DFT results

optB86b-vdW run on Mn3Co3GaGe (space group P4mm) finished: calculated energy band gap = 0.00 eV
LAK run on TaAl2 (space group Cmmm) finished: calculated energy band gap = 0.00 eV
PBEsol run on RhCoPt2 (space group C2/m) finished: calculated energy band gap = 0.00 eV
WC run on In3AlP4 (space group P-43m), -2.4% biaxial strain in the (001) plane finished: calculated energy band gap = 1.23 eV; vs expt.: In3AlP4 (alloy, P63mc): band gap = 2.05 eV (nanostructure, 300 K, cathodoluminescence)
PBE run on InSe, atomically thin sheet, uniaxially strained in-plane by +1.6%, normal to a shortest lattice vector, remaining dimensions unchanged finished: calculated energy band gap = 1.23 eV
rSCAN run on HfZr2O6 (space group P-3m1) finished: calculated energy band gap = 3.93 eV
PBEsol run on SrPbTi2O6 (space group I4mm), -2.25% uniaxial deformation along [001] finished: calculated energy band gap = 1.95 eV; vs expt.: Pb0.5Sr0.5TiO3 (alloy): optical gap = 3.55 eV (film)
HSE06@PBE run on Zn3Se2Te (space group P63mc) finished: calculated energy band gap = 1.39 eV
HSE06@PBE run on CsLu2CAs (space group P4mm) finished: calculated energy band gap = 1.35 eV
PBEsol run on GeSi4 (space group R-3m) finished: calculated energy band gap = 0.42 eV; vs expt.: Si0.8Ge0.2 (alloy, amorphous): optical gap = 1.62 eV (film, hydrogenated (a-Si1-xGex:H), glow discharge)
LDA run on In4Ga2P3Sb3 (space group P3m1) finished: calculated energy band gap = 0.00 eV
r²SCAN+SOC run on LiZnAuSn (space group F-43m), external pressure of 3 GPa finished: calculated energy band gap = 0.00 eV
PBEsol run on ordered ScIn0.5Ga0.5O3 (space group R3), -1.5% uniaxial deformation along [11-20] finished: calculated energy band gap = 3.04 eV
PBE0 run on hexagonal diamond Si, +0.5% uniaxial deformation along [1-100] finished: calculated energy band gap = 1.69 eV; vs expt.: unstrained Si (4-layer polytype, P63/mmc): band gap = 1.2 eV (optical transmission)
revPBE run on Y3In2GaN6 (space group P4mm) finished: calculated energy band gap = 0.41 eV
LDA run on Hg3SeTe2 (space group C222), on the lattice of Cd3SeTe2 finished: calculated energy band gap = 0.00 eV